Computed values

Formula & Space group & System & Functional & Calculated minimum direct energy gap [eV] & experiment \\
\hline
GeSi₅ & No. 44 & - & HSE06@PBE & 1.643 & - \\
columbite-type SnO₂ & - & - & LAK & 2.121 & SnO2 (Pbcn): band gap = 3.74 eV (film, optical transmission) \\
CdI2-type HfS₂ & - & +1.5% biaxial strain parallel to (0001) & GW (G0W0@PBE) & 2.929 & - \\
TiSiO4 & F-43m & - & LAK & 4.814 & - \\
ordered GeS₀.₅Se₀.₅ & No. 11 & - & PW91 & 1.081 & GeS0.5Se0.5 (alloy, Pnma): smallest direct gap = 1.38 eV (polarised absorption and photoreflectance) \\
GaAl₃In₂N₆ & No. 156 & - & HSE06@PBE & 1.879 & - \\
ordered Hg₀.₅Zn₀.₅S & No. 156 & -3.6% (0001) biaxial strain, out-of-plane dimension fixed & DFT-r2SCAN & 0.982 & - \\
GaAl₂B₃N₆ & No. 8 & uniaxially strained by +0.75% along [010] & PBE0@PBE & 4.175 & - \\
ordered Sn₀.₅Ge₀.₂₅Si₀.₂₅O₂ & No. 10 & +4.5% biaxial strain parallel to (001) & DFT-PBE & 1.040 & - \\
SnCN₂H₅Br₃ & No. 38 & same cell size and shape as SnCN₂H₅I₃ & DFT-PBEsol & 1.701 & - \\
YAlO₃ & No. 167 & -1.5% biaxial strain parallel to (0001) & DFT-PBE & 5.188 & - \\
In₆TeSSe₄ & No. 8 & -3.6% (001) biaxial strain, out-of-plane dimension fixed & PBE+D3(BJ) & 0.804 & - \\